According to r²SCAN, GeTi [#216] has a volume of 25 Å³/atom.
According to r²SCAN, HfZr2Nb2N5 [R3m] has a volume of 11 Å³/atom.
According to SevenNet-0 (machine-learned potential), HfO4Sn [#30] has a volume of 12 Å³/atom.
According to GGA-PBE, thortveitite-type Mg2As2O7 [C2/m] (-2% biaxial strain in the (001) plane) has a volume of 12 Å³/atom. As measured, unstrained Mg2As2O7 (C2/m) has a volume of 11.77 Å³/atom (diffraction).
According to GGA-PBE, BiGeSbTe4 [#119] (1 GPa) has a volume of 32 Å³/atom.
At the GGA-PBE level, InGaN2 [P3m1] (-3% uniaxial strain along [1-100]) shows a volume of 14 Å³/atom.
At the PBE+D4 level, ordered CdS0.5Se0.5 [#156] shows a volume of 27 Å³/atom.
At the GGA-PBE level, NiPd4Si8Ti3 [#6] (-0.5% strain applied along the [100] axis) shows a volume of 15 Å³/atom.
At the GGA-PBEsol level, tricobalt tetroxide [#227] (remark: not the ground state) shows a volume of 9 Å³/atom. In experiments on it, the volume is 9.43 Å³/atom (296 K, diffraction).
At the PET-OMat-S (machine-learned potential) level, CoMnNi4Pt2 [#25] shows a volume of 12 Å³/atom.
At the GGA-PBEsol level, Al5CaHfSb5 [#8] (under biaxial strain of +0.5% in the (010) plane) shows a volume of 23 Å³/atom.
According to MACE-MPA-0+D3(BJ) (machine-learned potential), Ga2PAs [P3m1] has a volume of 22 Å³/atom.